compound & symmetry & case & method & remark & theoretical least direct gap [eV] & observed \\
\hline
zinc-blende ZnSe & F-43m & on the r2SCAN structure & G0W0 from PBE & - & 2.47 & band gap = 2.58 eV (298 K) \\
Ca4PrO(BO3)3 & Cm & - & HSE06+D3 & 4f levels left out & 6.21 & - \\
Ruddlesden-Popper Sr2TiO4 & I4/mmm & on the r2SCAN structure & an optimally tuned hybrid with spin-orbit coupling & - & 4.20 & - \\
TlCl & Pm-3m & - & HSEsol & - & 2.58 & smallest direct gap = 3.41 eV (CsCl structure, 4.2 K, X6+ to X6-) \\
defect chalcopyrite HgGa2Se4 & - & on the r2SCAN+rVV10 structure & r2SCAN0 & - & 2.75 & smallest direct gap = 1.95 eV (thiogallate, 300 K, optical) \\
Mg3Sb2 & P-3m1 & on the r2SCAN+rVV10 structure & r2SCAN0 & - & 2.77 & - \\
Sr4V2O4(Se2O5)(SeO3)4 & Fdd2 & - & RPBE & it relaxed far from the starting structure & 2.64 & band gap = 2.66 eV (powder, UV-vis diffuse reflectance) \\
antifluorite Na2S & Fm-3m & - & r²SCAN & - & 3.09 & - \\
Pb4FeSb6S14 & P21/c & - & PBE+D3 & D3 may have made this false & 0.31 & - \\
spinel FeCr2S4 & - & - & HSE & - & 2.11 & - \\
Ni3V2O8 & Cmce & - & r2SCANh & - & 3.55 & band gap = 2.35 eV (Kagome staircase, commensurate antiferromagnetic state, single crystal, 1.6 K, optical absorption) \\
orthorhombic CaZrO3 & Pnma & - & B3LYP & - & 5.93 & - \\
P2Se5 & P21/c & on the r2SCAN+rVV10 structure & evGW0 & - & 2.49 & - \\
haydeeite (Cu3Mg(OH)6Cl2) & - & - & HSE06+D3 & - & 4.03 & - \\
Cs2NaBiCl6 & Fm-3m & on the r2SCAN+rVV10 structure & TASK & - & 5.33 & - \\
orthorhombic YFeO3 & - & - & PBE+U & - & 2.10 & band gap = 2.6 eV (n-type electrode) \\
rock-salt NaBr & - & - & r2SCAN+rVV10 & - & 4.99 & band gap = 7.5 eV (rock-salt, approximate) \\
defect chalcopyrite ZnGa2S4 & I-4 & on the r2SCAN structure & r2SCAN with spin-orbit coupling & - & 2.90 & - \\
CsSmGeSe4 & P212121 & - & optB86b-vdW & 4f levels left out & 1.60 & band gap = 2.2 eV \\
filled skutterudite CeOs4P12 & - & - & HSE06+D3 & - & 0.40 & optical gap = 0.3 eV (filled skutterudite, optical) \\
zircon-type YAsO4 & I41/amd & on the r2SCAN structure & DD-RSH-CAM with spin-orbit coupling & - & 8.15 & - \\
cubic NiS2 & - & - & PBE0 & - & 3.27 & - \\
FeAl2O4 & Fd-3m & - & HSEsol & - & 3.53 & - \\
Pb7Bi4Se13 & C2/m & - & LDA & - & 0.33 & band gap = 0.29 eV (monoclinic) \\